When Ca₄Ni₆MoO₁₆ (Fmm2) is calculated with PBE+U, the largest local spin magnetic moment μ_spin is 2.060 μB.
We ran PET-OMat-S (machine-learned potential) on FeGa₁₃ (C2/m) and found that its cell volume per atom is 18.2 Å³ per atom.
Experimentally, unstrained SiC (F-43m) has a volume of 10.35 Å³/atom (diffraction). When 3C-silicon carbide (F4̄3m) (biaxially strained by +0.5% in the (001) plane) is calculated with PET-OMat-S (machine-learned potential), the cell volume per atom is 10.5 Å³ per atom.
When LuYO₃ (P3m1) is calculated with DFT-PBE, the C13 is 99.20 GPa, the C33 is 182.8 GPa, the C44 is 78.69 GPa, the Poisson's ratio (Hill) is 0.374, the longitudinal acoustic velocity (polycrystalline average) is 5.120 km s⁻¹ and the polycrystalline shear wave velocity is 2.293 km s⁻¹.
When aluminum nitride (Pa3̄) is calculated with MEAM (force field), the ΔE relative to the WZ phase is 434.8 meV atom⁻¹.
When ordered W₀.₅Mo₀.₅SSe (P3m1) (under an applied pressure of 2 GPa) is calculated with PBE+D3(BJ), the cell volume per atom is 17.9 Å³ per atom.
We ran rSCAN on RbNaTiF₆ (F4̄3m) (remark: doubtful: it includes the strain energy of another functional's geometry) and found that its heat of formation is -3.47 eV/atom.
When FeAsS (P21/c) (+4.5% shear strain between [100] and [010]) is calculated with WC, the E_strained − E_unstrained is 12.43 meV atom⁻¹ and the shear stress is 6.224 GPa.
When a sheet of PbSnCl4 (+1% uniaxial strain along a shortest lattice vector) is calculated with HSE06@PBE (remark: doubtful: the step to a band edge, which was taken from another method's bands, may not hold here), the ionization potential is 7.43 eV.
When ordered GeS₀.₅Se₀.₂₅Te₀.₂₅ (Pm) (+3% equibiaxial strain in (001), other strain components zero) is calculated with rev-vdW-DF2, the hole conductivity effective mass (directional harmonic mean) is 0.771 m_0, the E_strained − E_unstrained is 10.68 meV atom⁻¹ and the ⟨σ∥⟩ (tension positive) is 2.298 GPa.
In experiments on unstrained Fe (α, Im-3m), the density is 7.87 g/cm³. We ran DFT (LDA) on Fe (Im-3m) (+0.8% biaxial strain in the (001) plane) and found that its calculated density is 8.839 g/cm3, its mean distance to the closest neighbouring atom is 2.389 Å, its shortest bond length from Fe to its first coordination sphere is 2.389 Å, its longest Fe bond length in the first coordination shell is 2.389 Å and its out-of-plane strain normal to (001) is -0.854 %.
We ran PBE+D3 on GeSi₂O₆ (C2) (biaxially strained by -1.5% in the (001) plane) (remark: doubtful) and found that its hole conductivity effective mass (directional harmonic mean) is 3.687 m_0.
We ran DFT-PBE on ordered CdHf₀.₅Zr₀.₅O₃ (P4/mmm) (remark: doubtful) and found that its density of states within about 0.2 eV of the Fermi energy is 0.076 states/eV per atom.
We ran PET-OMat-S (machine-learned potential) on ordered Ga₀.₇₅Al₀.₂₅P (Pmm2) (-2% uniaxial deformation along [001]) and found that its E_strained − E_unstrained is 2.311 meV atom⁻¹ and its longitudinal stress in uniaxial tension (+) or compression (−) is -1.716 GPa.
We ran DFT-PBEsol on TiPtSi (Pnma) (constrained to the ZrPtSi lattice) and found that its mean distance to the closest neighbouring atom is 2.548 Å and its avg. NN distance at the Ti site (15 neighbors) is 3.036 Å.
When MoNb₂CN₂ (P3m1) is calculated with DFT-r2SCAN, the cell volume per atom is 10.7 Å³ per atom.